CuGeAsSe [R3m]
functional: DFT-LDA
remark: without LO-TO splitting
top zone-centre optical mode: 287 cm⁻¹

Cs2YbCl4 [I4/mmm], +1.5% biaxial strain in the (001) plane
functional: r²SCAN
remark: without LO-TO splitting
top zone-centre optical mode: 224 cm⁻¹

KAgTiF$_6$ [P312]
functional: GGA-PBEsol
remark: without LO-TO splitting
top zone-centre optical mode: 575 cm⁻¹

Ru$_3$RhSn$_8$ [P422], under biaxial strain of -1% in the (100) plane
functional: MACE-MPA-0 (machine-learned potential)
remark: without LO-TO splitting
top zone-centre optical mode: 180 cm⁻¹

LiHfPtGa [F$\bar{4}$3m]
functional: GGA-PBEsol
remark: without LO-TO splitting
top zone-centre optical mode: 396 cm⁻¹

Ga2AlPSb2 [P3m1], +2% biaxial strain in the (10-10) plane
functional: GGA-PBEsol
remark: without LO-TO splitting
top zone-centre optical mode: 329 cm⁻¹

AlSn$_3$Cu$_2$ [Fmm2], uniaxially strained by -3.6% along [010], zero transverse strain
functional: GGA-PBEsol
remark: without LO-TO splitting
top zone-centre optical mode: 215 cm⁻¹

Ge3Se4O2 [P1], -2.4% biaxial strain in the (010) plane
functional: r²SCAN
remark: without LO-TO splitting
top zone-centre optical mode: 801 cm⁻¹

4H-copper [P6$_3$/mmc]
functional: GGA-PBEsol
remark: without LO-TO splitting
top zone-centre optical mode: 258 cm⁻¹

In$_3$N$_2$ [R$\bar{3}$m]
functional: r²SCAN+D3(BJ)
remark: without LO-TO splitting
top zone-centre optical mode: 473 cm⁻¹

La$_2$Cd$_4$Zn$_2$GaSn [C222], cell parameters taken from La$_2$Au$_4$Zn$_2$GaSn
functional: GGA-PBEsol
remark: without LO-TO splitting
top zone-centre optical mode: 230 cm⁻¹

SrBO$_3$ [P1]
functional: GGA-PBEsol
remark: without LO-TO splitting
top zone-centre optical mode: 1419 cm⁻¹

RuCu$_2$ [P$\bar{3}$m1]
functional: GGA-PBEsol
remark: without LO-TO splitting
top zone-centre optical mode: 246 cm⁻¹

WMoIrCo [Pmmm]
functional: optPBE-vdW
remark: without LO-TO splitting
top zone-centre optical mode: 214 cm⁻¹

CaMg$_5$Bi$_4$ [P$\bar{3}$m1]
functional: PET-OMAD-S (machine-learned potential)
remark: without LO-TO splitting
top zone-centre optical mode: 228 cm⁻¹

LaPO$_3$ [R3m]
functional: GGA-PBEsol
remark: without LO-TO splitting
top zone-centre optical mode: 886 cm⁻¹

In$_3$Ga$_2$P$_4$Sb [Cm], [100], [010] shear strain component = +1.5%
functional: r²SCAN
remark: without LO-TO splitting
top zone-centre optical mode: 356 cm⁻¹

Mg5Se4Te [R3m]
functional: PET-OMat-S (machine-learned potential)
remark: without LO-TO splitting
top zone-centre optical mode: 318 cm⁻¹

CdHg$_2$ZnS$_4$ [Cm], uniaxially strained by -1.5% along [100], zero transverse strain
functional: GGA-PBEsol
remark: without LO-TO splitting
top zone-centre optical mode: 320 cm⁻¹

9R-ZnS [R3m]
functional: SG4
remark: without LO-TO splitting
top zone-centre optical mode: 337 cm⁻¹
experiment: ZnS (F-43m): highest zone-centre phonon 278 cm⁻¹ (at 16 K, by Raman scattering)

Bi$_3$SbO$_2$S$_4$ [Cm]
functional: GGA-PBEsol
remark: without LO-TO splitting
top zone-centre optical mode: 488 cm⁻¹

Sr$_6$SnS$_8$ [Fm$\bar{3}$m]
functional: r²SCAN
remark: without LO-TO splitting
top zone-centre optical mode: 264 cm⁻¹

TaNi5 [F-43m], +1.2% uniaxial strain along [111]
functional: PET-MAD-S 1.6 (machine-learned potential)
remark: without LO-TO splitting
top zone-centre optical mode: 452 cm⁻¹

zinc blende mercury selenide, uniaxial strain ∥ [111]: -1%
functional: GGA-PBEsol
remark: without LO-TO splitting
top zone-centre optical mode: 127 cm⁻¹
experiment: unstrained HgSe (F-43m): highest zone-centre phonon 132 cm⁻¹ (far-infrared reflectivity)